{"compound": "B19 WIr", "method": "r2SCAN", "cell volume per atom [Å^3/atom]": 14.9, "measured": "volume = 14.78 Å³/atom (diffraction)"}
{"compound": "Zn3Ta2O8", "space_group": "Cmce, no. 64", "method": "PET-OMAD-S (machine-learned potential)", "G_VRH [GPa]": 51.91, "Young's modulus (Voigt–Reuss–Hill average) [GPa]": 135.4, "largest normal-mode wavenumber at the simulation cell's Brillouin-zone center [cm⁻¹]": 855.8, "Voigt-Reuss-Hill Poisson ratio ν_VRH": 0.304, "polycrystalline longitudinal sound velocity [km s⁻¹]": 5.047, "isotropic aggregate V_S [km s⁻¹]": 2.677}
{"compound": "SrAg2SnGe", "space_group": "Imm2", "method": "PET-OMat-S (machine-learned potential)", "B_0 [GPa]": 50}
{"compound": "Al4BP5", "space_group": "I-4m2, no. 119", "method": "PET-MAD-S 1.6 (machine-learned potential)", "elastic constant C44 [GPa]": 72.86, "Voigt-Reuss-Hill Poisson ratio ν_VRH": 0.235, "Vickers hardness (empirical model) [GPa]": 8.799, "polycrystalline longitudinal sound velocity [km s⁻¹]": 8.316, "isotropic aggregate V_S [km s⁻¹]": 4.894, "Θ_D (elastic) [K]": 608.7}
{"compound": "Cd3Hg3Se5Te", "space_group": "P3m1", "method": "optB88-vdW", "remark": "doubtful: it includes the strain energy of another functional's geometry", "formation enthalpy [eV atom⁻¹]": -0.32}
{"compound": "SnSb2Te4", "space_group": "R-3m", "system": "-1.5% uniaxial strain along [1-100], other dimensions held", "method": "r2SCAN+rVV10", "calculated minimum direct energy gap [eV]": 0.338}
{"compound": "NaAlSe2", "space_group": "C2/c, no. 15", "system": "-1.6% biaxial strain in the (001) plane", "method": "HSE06", "remark": "without LO-TO splitting", "highest optical phonon frequency at Γ [cm⁻¹]": 427}
{"compound": "MnRh2Ti", "space_group": "Fm-3m", "system": "on the lattice of MnRh2Ga", "method": "r2SCAN", "density of electronic states g(E) within roughly 0.2 eV on either side of the Fermi level [states/eV per atom]": 0.300, "spin polarisation of the electronic states near the Fermi level [%]": 9.42, "largest local spin magnetic moment μ_spin [μB]": 3.998}
{"compound": "W5Pb", "space_group": "Cmmm, no. 65", "method": "PBEsol", "density of electronic states g(E) within roughly 0.2 eV on either side of the Fermi level [states/eV per atom]": 0.749}
{"compound": "Mg3Ti4Al", "space_group": "P4/mmm, no. 123", "method": "MACE-MPA-0 (machine-learned potential)", "remark": "doubtful: it relaxed to a cell whose proportions differ from the given one's by over 8%", "cell volume per atom [Å^3/atom]": 18.5}
{"compound": "ZnN2F2", "space_group": "C2/m, no. 12", "method": "vdW-DF2", "remark": "doubtful", "hole effective mass (harmonic mean over directions) [m0]": 4.613}
{"compound": "RuNi2Ge4", "space_group": "R-3m, no. 166", "method": "PBEsol", "formation enthalpy [eV atom⁻¹]": -0.21}
{"compound": "MoTaNb2C2", "space_group": "P3m1", "method": "PET-OMAD-S (machine-learned potential)", "G_VRH [GPa]": 81.61, "Young's modulus (Voigt–Reuss–Hill average) [GPa]": 217.7, "elastic constant C11 [GPa]": 397.9, "elastic constant C12 [GPa]": 115.5, "elastic constant C13 [GPa]": 140.6, "elastic constant C33 [GPa]": 378.7}
{"compound": "VPbO2", "space_group": "R-3m, no. 166", "method": "HSE06", "calculated E_g [eV]": 0.00}
{"compound": "Mg2SeTe", "space_group": "R-3m", "method": "r2SCAN", "conduction-band effective mass [m0]": 0.26}
{"compound": "normal spinel MgAl2O4", "system": "-2% biaxial strain in the (110) plane", "method": "HSE06+BSE", "refractive index at 589 nm including excitonic effects": 1.768, "measured": "unstrained MgAl2O4 (Fd-3m): refractive index = 1.72 (mean index)"}
{"compound": "Ga7N2P5", "space_group": "R3m", "method": "PBEsol", "elastic constant C44 [GPa]": 49.27, "Voigt-Reuss-Hill Poisson ratio ν_VRH": 0.271, "Vickers hardness (empirical model) [GPa]": 7.886, "polycrystalline longitudinal sound velocity [km s⁻¹]": 6.050, "isotropic aggregate V_S [km s⁻¹]": 3.390, "Θ_D (elastic) [K]": 432.6}
{"compound": "HfTaAu", "space_group": "P4/nmm, no. 129", "method": "r2SCAN", "cell volume per atom [Å^3/atom]": 18.9}
{"compound": "Li3MgSc4Pt4", "space_group": "P-1, no. 2", "method": "LDA", "remark": "doubtful: it includes the strain energy of another functional's geometry", "formation enthalpy [eV atom⁻¹]": -0.85}
{"compound": "TaNbPdNi", "space_group": "P4mm, no. 99", "method": "HISS+SOC", "density of electronic states g(E) within roughly 0.2 eV on either side of the Fermi level [states/eV per atom]": 0.374, "mean carrier speed at the Fermi energy [10⁵ m/s]": 5.676}
{"compound": "GeSi4C5", "space_group": "Imm2, no. 44", "method": "GFN1-xTB (tight binding)", "calculated minimum direct energy gap [eV]": 2.151}
{"compound": "Hf2SnSb3", "space_group": "P-4m2", "method": "PET-OMat-S (machine-learned potential)", "G_VRH [GPa]": 44.28, "Young's modulus (Voigt–Reuss–Hill average) [GPa]": 113.0, "elastic constant C11 [GPa]": 124.8, "elastic constant C12 [GPa]": 86.53, "elastic constant C13 [GPa]": 44.31, "elastic constant C33 [GPa]": 154.6}
{"compound": "Sr2CdSb2", "space_group": "Cmc21", "system": "-1% uniaxial strain along [001]", "method": "AM05", "cell volume per atom [Å^3/atom]": 32.9}
{"compound": "CdZn3S3Te", "space_group": "Cm", "system": "+3% uniaxial strain along [100]", "method": "WC", "calculated minimum direct energy gap [eV]": 0.203}